La2Ni2Zn (C2/c)
functional: DFT (r2SCAN)
closest Ni–Ni contact distance: 2.55 Å
nearest-neighbour bond length d(Ni–Zn): 2.59 Å
nearest-neighbour bond length d(La–Ni): 2.87 Å

tetragonal In₅SnSr₂ (I4mm)
functional: DFT (r2SCAN)
DOS(E_F) (with SOC): 0.35 per eV per atom

triclinic Bi₂Fr₂O₅ (P1)
functional: DFT (r2SCAN)
E_hull: 5 meV atom⁻¹
ρ: 7.27 g/cm3
heat of formation with spin-orbit effects included: -1.195 eV atom⁻¹

monoclinic Cl₆MgMnRb (C2)
functional: r²SCAN+U+rVV10 shifted to the HSE06 gap
calculated onset–gap separation (E_onset − E_gap): 0.05 eV
direct absorption edge (α = 10 μm⁻¹): 2.64 eV
α_direct at λ = 589 nm: 0.60 per μm
ideal solar cell efficiency for a 0.5 μm thick absorber with direct absorption only: 13.9 %

tetragonal Ir₄Rh₅Ta₄ (I4/m)
functional: DFT (r2SCAN)
absorption cross section per unit volume of a small sphere in water from 400 to 700 nm: 8.1 μm²/μm³
absorption cross section per unit volume of a small sphere in water from 700 to 1350 nm: 3.5 μm²/μm³

monoclinic Al₂Cl₆OSn (P2₁/c)
functional: r²SCAN+rVV10
V/N: 25.9 Å3/atom
measured: volume 27.21 Å³/atom (diffraction)

Y4RuAl (C2/c)
functional: DFT (r2SCAN)
main component V_zz of the EFG tensor at Ru: 11.2 ×10²¹ V/m²
asymmetry parameter η of the Ru EFG tensor: 0.98
size of the Ru NMR quadrupolar coupling C_Q: 125 MHz
maximum ruthenium nuclear quadrupole resonance (NQR) frequency: 33.1 MHz
main component V_zz of the EFG tensor at Al: 1.93 ×10²¹ V/m²
asymmetry parameter η of the Al EFG tensor: 0.51

triclinic C₁₆H₁₆N₄O₆S₂ (P-1)
functional: hybrid DFT (HSE06)
calculated band-gap energy: 3.75 eV

tetragonal F₁₉Ga₃Sn₅ (I4cm)
functional: DFT (r2SCAN)
electron DOS effective mass: 2.6 m₀
N_c at 300 K: 1.1e+20 cm^-3
energy distance from the lowest conduction band to the next: 0.00 eV
m_h: 4.8 m₀
hole density-of-states effective mass: 7.1 m₀
effective density of states in the valence band at 300 K: 4.7e+20 cm^-3

triclinic C₉H₁₂N₂O₇S (P-1)
functional: r²SCAN+rVV10 shifted to the HSE06 gap
RI at 589 nm (vibration direction 51° from b): 1.52
index of refraction at 38° to the a-axis for a wavelength of 589 nm: 1.82
n at 589 nm along the indicatrix axis 49° from the crystallographic c axis: 1.87

monoclinic Ga₂In₇Sn₂ (C2/m), 119Sn Mössbauer parameters
functional: DFT (r2SCAN)
tin isomer shift referenced to SnO₂ or CaSnO₃: 2.72 mm/s
QS(Sn): -0.46 mm/s
main component V_zz of the EFG tensor at Sn: 5.50 ×10²¹ V/m²
asymmetry parameter η of the Sn EFG tensor: 0.04

monoclinic CeF₈Na₂V (P2/m)
functional: r²SCAN+U
number of electrons in occupied 5d states per Ce atom: 0.9
occupied Ce 5d band centre relative to the VBM: -6.13 eV
number of electrons in occupied 4f states per Ce atom: 1.2
occupied Ce 4f band centre relative to the VBM: -0.37 eV
number of electrons in occupied 3d states per V atom: 2.9
occupied V 3d band centre relative to the VBM: -3.28 eV

rhombohedral CoGaRu₂Sc₄ (R-3m)
functional: DFT (r2SCAN)
Fermi-level density of states: 0.53 per eV per atom

rhombohedral Cu₃S₈Sn₃ (R-3m)
functional: DFT (r2SCAN)
nearest-neighbour bond length d(Cu–S): 2.28 Å
nearest-neighbour bond length d(Sn–S): 2.56 Å

hexagonal Ni₅Sc (P6/mmm)
functional: DFT (r2SCAN)
V/N: 12.5 Å3/atom
measured: volume 12.34 Å³/atom (diffraction)

stillwellite-type BLaO₅Si (P3₁)
functional: DFT (r2SCAN)
V/N: 11.5 Å3/atom
measured: volume 11.33 Å³/atom (diffraction)